Simulation summary

| Compound | Symmetry | System | measured | Method | Remark | IP [eV] |
|---|---|---|---|---|---|---|
| CoCl2 | P-3m1 | two-dimensional (2D) nanosheet, 1 layer thick | - | HSEsol | - | 8.0 |
| LiSi2N3(110) | Cmc2_1 | film thickness 9.2 Å | - | DFT-PBEsol | - | 5.5 |
| InBi(110) | F-43m | film thickness 9.7 Å | - | DFT-PBE | - | 4.1 |
| wurtzite CdS | P63mc | (11-20) surface, 6.3 Å film | CdS (P63mc): ionisation energy = 7.26 eV (photoemission) | DFT-PBE | - | 6.1 |
| chalcopyrite CuGaSe2 | I-42d | (110) surface, 4.0 Å film | - | DFT-PBEsol | - | 5.6 |
| SnSiO4 | P21212 | (010) surface, 7.4 Å film | - | PBE0@PBE | - | 8.7 |
| LaOI | P4/nmm | two-dimensional (2D) nanosheet, 1 layer thick | - | r2SCAN+D3(BJ) | - | 6.9 |
| NaCl-type LiI(110) | - | film thickness 12.8 Å | LiI (Fm-3m): ionisation energy = 7.3 eV (photoemission threshold) | DFT-PBEsol | - | 5.8 |
| BiSbSe3 | Cm | two-dimensional (2D) nanosheet, 1 layer thick | - | PBE+D3(BJ) | doubtful | 5.8 |
| Sb2Se3 | - | neutral Se vacancy (site 2 of 3) in a sheet, supercell of 30 atoms | - | HSE06@PBE | doubtful | 5.2 |
| ordered Sn0.5Ge0.25Si0.25(11-20) | R3m | 6.4 Å slab, dangling bonds saturated with H | - | AM05 | - | 4.6 |
| ordered In0.5Ga0.5P(11-20) | P3m1 | film thickness 8.1 Å | - | DFT-PBEsol | - | 5.4 |
| MgO(110) | Fm-3m | film thickness 9.0 Å | MgO (Fm-3m): ionisation energy = 6.7 eV (MIES) | DFT-HSE06 | - | 5.6 |
| 1T-PtSe2 | P-3m1 | sheet, 2 layers | - | DFT-PBE | - | 4.7 |
| zinc blende Si0.5Ge0.5(110) | - | 5.9 Å slab, dangling bonds saturated with H | - | r2SCAN+rVV10 | - | 4.9 |
| Sb2STe2 | R3m | two-dimensional (2D) nanosheet, 2 layers thick | - | r2SCAN+D3(BJ) | doubtful | 4.3 |
| RbF | Fm-3m | (001) surface, 10.9 Å film | - | HSE06@PBE | - | 7.4 |
| GaAl2Sb3 | Imm2 | (100) surface, 4.4 Å film | - | revPBE+D3 | - | 4.8 |
| CdGeO3(11-20) | R-3c | film thickness 10.6 Å | - | DFT-r2SCAN | doubtful: the cells may differ in a second way, such as a distortion that only some of them made, so their differences needn't come from the stated change | 6.4 |
| BaClBr | P4/nmm | (100) surface, 12.3 Å film | - | SCAN | - | 7.6 |
| GeSi3H | - | sheet | - | DFT-PBEsol | - | 4.4 |
| rock salt NaBr(110) | Fm-3m | film thickness 8.5 Å | - | DFT-PBE | - | 6.1 |
| Mg3SSeTe(11-20) | P3m1 | film thickness 4.2 Å | - | DFT-PBEsol | - | 6.2 |
| BN | P-6m2 | two-dimensional (2D) nanosheet, 3 layers thick | - | DFT (LDA) | - | 6.1 |